Computed values

ordered Mg0.25Zn0.75O in P3m1, uniaxial strain ε = +2.25% along [0001]; PBE0; calculated minimum direct energy gap 3.560 eV; vs experiment: Mg0.25Zn0.75O (alloy, P63mc): band gap 3.83 eV (film, optical absorption)
TaIrGe in F-43m, +1% biaxial strain in the (110) plane; rSCAN; calculated minimum direct energy gap 1.810 eV
Ga2Sc2AlN5 in R3m, pressurized to 6 GPa; DFT (LDA); calculated minimum direct energy gap 1.268 eV
ordered AlP0.4As0.6 in Imm2; hybrid DFT (HSE06); calculated minimum direct energy gap 2.182 eV
SnNb2O6 in C2/c; HISS+SOC; calculated minimum direct energy gap 3.048 eV
NaCuSe in Cmcm, pressurized to 4 GPa; DD-PBE0; calculated minimum direct energy gap 3.079 eV
InGa2AlO6 in R-3, at 2.5 GPa; HSEsol; calculated minimum direct energy gap 4.618 eV
ZnSiN2 in I-42d, at 15 GPa; WC; calculated minimum direct energy gap 3.349 eV
zinc-blende BP in F-43m, -2% uniaxial strain along [110]; WC; calculated minimum direct energy gap 3.079 eV; vs experiment: BP (F-43m): smallest direct gap 4.25 eV (film, photo- and electroreflectance)
BaSrBiI in R3m; r2SCAN+SOC; calculated minimum direct energy gap 1.132 eV
BaPbBO3Br in P3, biaxially strained by +2.4% in the (0001) plane, cell otherwise fixed; hybrid DFT (HSE06); calculated minimum direct energy gap 5.249 eV
RbK2TlBr4 in P2/m, (001) biaxial strain, ε = +3.6%; DFT (r2SCAN); calculated minimum direct energy gap 4.203 eV
CsAgO2 in C2/c; evGW0@r2SCAN; calculated minimum direct energy gap 4.140 eV
Cd8S6SeTe in R3m; hybrid DFT (HSE06); calculated minimum direct energy gap 0.545 eV; harmonic mean of the directional hole effective masses 0.334 m_e
Mg2CdZn2Se5 in Imm2; DD-r2SCANH; calculated minimum direct energy gap 3.087 eV
MgZn3S2Te2 in Amm2; DFT-PBEsol; calculated minimum direct energy gap 0.916 eV
GaAl3As3Sb in P3m1, -2.4% biaxial strain in the (0001) plane; B1WC; calculated minimum direct energy gap 1.077 eV; strain-induced change in total energy 14.68 meV/atom; direction-averaged in-plane stress σip (positive for tension) -4.101 GPa
ZnCd3SeTe3 in Pmm2; DFT-PBEsol; calculated minimum direct energy gap 0.560 eV
Mg4SSeTe2 in P3m1; hybrid DFT (HSE06); calculated minimum direct energy gap 2.606 eV; harmonic mean of the directional hole effective masses 0.529 m_e
InGaAsP in P-4m2, uniaxial strain ε = +0.75% along [001]; hybrid DFT (HSE06); calculated minimum direct energy gap 1.136 eV; strain-induced change in total energy 0.325 meV/atom; stress along the uniaxial loading direction (positive for tension) 0.575 GPa
In4SnO8 in C2/m, uniaxial strain ε = -0.8% along [001]; DD-RSH-CAM; calculated minimum direct energy gap 4.122 eV
B2CO in I-42d, at 5 GPa; hybrid DFT (HSE06); calculated minimum direct energy gap 5.000 eV
ScKF4 in P4/mmm; rev-vdW-DF2; calculated minimum direct energy gap 5.035 eV
CdZnGeS4 in I-4; hybrid DFT (HSE06); calculated minimum direct energy gap 3.103 eV; harmonic mean of the directional hole effective masses 0.502 m_e